Calculated properties

formula, symmetry, system, theory, remark, result, measured
monoclinic GaAl3P2As2, "Pm, No. 6", +1.6% uniaxial strain parallel to [001], DFT-LDA, -, hole effective mass (harmonic mean over directions) 0.248 m₀, -
Li4MoFe3P4, Amm2, -3% biaxial strain in the (100) plane, DFT (PBE), -, net magnetic moment μ 0.24 Bohr magnetons per atom, -
orthorhombic Cd3PAs, "Cmme, No. 67", -, PET-OMat-S (machine-learned potential), -, lowest zone-center optical phonon frequency (negative if imaginary) -46.90 cm⁻¹, -
orthorhombic SnGeSi2O8, "Imm2, No. 44", -, DFT (PBEsol), -, electron effective mass 0.30 m₀, -
tetragonal YTi2Pb2Sb, "P4mm, No. 99", under 2 GPa, AM05, -, computed energy gap 0.00 eV, -
tetragonal SrSbSe2F, "P4/nmm, No. 129", -2.4% biaxial strain parallel to (001), PBE+D3(BJ), -, volume per atom 23.1 Å3/atom, -
monoclinic BaSrTi2O6, "Cm, No. 8", -, HSEsol, -, computed direct band gap 4.018 eV, "BaSrTi2O6 (alloy, Pm-3m): smallest direct gap = 3.96 eV (film, optical transmittance)"
rhombohedral BiScAl2O6, "R3, No. 146", -, DFT (PBEsol), -, electron effective mass 0.61 m₀, -
B20 NiSi, -, -, MACE-MPA-0 (machine-learned potential), -, longitudinal sound speed in the polycrystalline material 6.545 km/s; aggregate shear-wave velocity VS 3.187 km/s; Debye temperature ΘD from the average sound velocity 476.5 K, "NiSi (Pnma): Debye temperature = 497 K (single crystal, calorimetric, T^3 term of the low-temperature specific heat)"
trigonal HfSi7C8, "P3m1, No. 156", -, DFT-LDA, -, computed energy gap 1.02 eV, -
SnGe7, Cm, -, DFT (PBE), -, d_min(Ge–first shell) 2.473 Å; longest Ge bond length in the first coordination shell 2.667 Å, -
SnSSe, -, "2D slab, +0.8% equibiaxial in-plane strain", DFT (PBEsol), doubtful, E_vac − E_VBM 6.40 eV, -